Calculated properties

AlB2-type lutetium diboride was studied in PET-OMat (a learned potential that was trained on PBE), at its own relaxed structure and not DFT's, where its volume equals 11.3 Å³/atom. When it is measured, the volume is 11.26 Å³/atom (diffraction).
β-cadmium tellurite was studied in SCAN, where its calculated bandgap equals 2.98 eV. Measurements on CdTeO3 (phase not stated) find a band gap of 3.9 eV (direct).
B3 beryllium selenide was studied in HSEsol, where its calculated minimum direct band gap equals 5.46 eV. When it is measured, the smallest direct gap is 5.5 eV (zincblende, direct gap at zone centre).
orthorhombic Ga2SnGeS6 (Fdd2, no. 43) (on the r2SCAN+rVV10 structure) was studied in PBE0, where its calculated minimum direct band gap equals 2.90 eV.